DFT results

compound  symmetry  case  observed  functional  remark  result
ZnSnAs2  No. 156  (11-20) slab, d_slab = 8.4 Å  bulk ZnSnAs2 (high-temperature): band gap 0.7 eV (298 K, approximate)  HSEsol  -  computed band gap 1.01 eV
C  No. 69  free-standing 2D crystal, 2-layer  C (graphene, P63/mmc): work function 4.5 eV (monolayer, UPS)  LDA  -  work function 4.50 eV
ordered Sn0.5Ge0.5O2  No. 65  -  -  optB88-vdW  -  computed widest gap near the Fermi level 0.686 eV; computed gap between filled and empty levels 0.686 eV
Fe3Ni2  No. 123  Co_Fe (site 3 of 4), Co doping level: 8.33%  -  LDA  -  density of states within about 0.4 eV of the Fermi level 0.968 states/eV per atom; spin polarisation near the Fermi level -15.83 %; net spin moment of the cell 32.95 μB; largest spin moment on one atom 2.573 μB
HfTaNbC3  No. 156  -  -  GGA-PBEsol  -  density of states within about 0.4 eV of the Fermi level 0.294 states/eV per atom
AgBiAsCl  No. 160  -  -  HSE06@PBE  -  computed smallest direct gap 1.472 eV
ordered As2S1.5Se1.5  No. 8  free-standing 2D crystal, layer number N = 1  -  HSE06@PBE  -  computed smallest direct gap 1.510 eV
ordered ScAs0.75P0.25  No. 221  -  -  PET-OMat-S (machine-learned potential)  -  bulk modulus 85 GPa
TaMoSe4  No. 187  Mo_Ta^{0}, (0001) biaxial strain ε = -0.75%, 24-atom cell, relative to the pure elements  -  PET-OMat-S (machine-learned potential)  doubtful: it includes the strain energy of another functional's geometry  formation energy 0.31 eV
WNbSe2Te2  P3m1  Ta substituting for Nb, 1 in 4  -  r2SCAN+rVV10  doubtful: it includes the strain energy of another functional's geometry  substitution energy 0.19 eV
PaCl5  No. 15  v_Cl^{0} (site 1 of 3), protactinium-rich, 36 atoms/cell  -  r2SCAN+D3(BJ)-ATM  doubtful: it includes the strain energy of another functional's geometry  formation energy -0.08 eV
Hf2NbTi5Si8  No. 25  Na_Hf (site 1 of 2), sublattice concentration 1/4  -  r²SCAN  -  lattice constant a 3.627 Å; lattice constant b 7.605 Å; lattice constant c 9.104 Å; mean distance from the doped site to its 12 nearest neighbours 2.963 Å; change in volume per atom 0.637 %